First-principles data

Crystal; Space group; System; experiment; Method; Remark; Result
L12 MnPt3; Pm-3m; -; volume = 14.83 Å³/atom (diffraction); r2SCAN; -; atomic volume 14.9 Å³ per atom
monoclinic CaHfSiO₅; No. 15; -; -; PBEsol; without LO-TO splitting; top zone-centre optical mode 961 cm-1
Sr2PdPtSn6; Amm2; -; -; r2SCAN; -; average distance from Pt to its 5 nearest neighbors 2.664 Å
B3As2Sb; P3m1; -2.25% biaxial strain in the (10-10) plane, other dimensions held; -; PET-OMat-S (machine-learned potential); -; "strain energy per atom 15.31 meV/atom; direction-averaged in-plane stress σip (positive for tension) -7.425 GPa"
In3GaSe2S2; R3m; -; -; rev-vdW-DF2; -; calculated direct band gap 0.470 eV
rhombohedral FrKCl₂; No. 166; -; -; r2SCAN; -; "lattice parameter along the a axis 4.698 Å; length of lattice vector c 23.77 Å; crystal density 3.651 g/cc; average nearest-neighbour interatomic distance 3.286 Å"
orthorhombic CoBiSe; No. 31; -; -; PBEsol; -; "DOS within ~0.2 eV of EF 0.427 states/eV per atom; GH 61.12 GPa; isotropic Young's modulus in the Voigt–Reuss–Hill (VRH) scheme 154.4 GPa; Hill-averaged Poisson ratio 0.263; longitudinal sound velocity vl (polycrystalline) 4.358 km s⁻¹; transverse sound velocity vt of the polycrystalline aggregate 2.472 km s⁻¹"
1T-NbS2; P-3m1; -; -; rev-vdW-DF2; -; atomic volume 19.2 Å³ per atom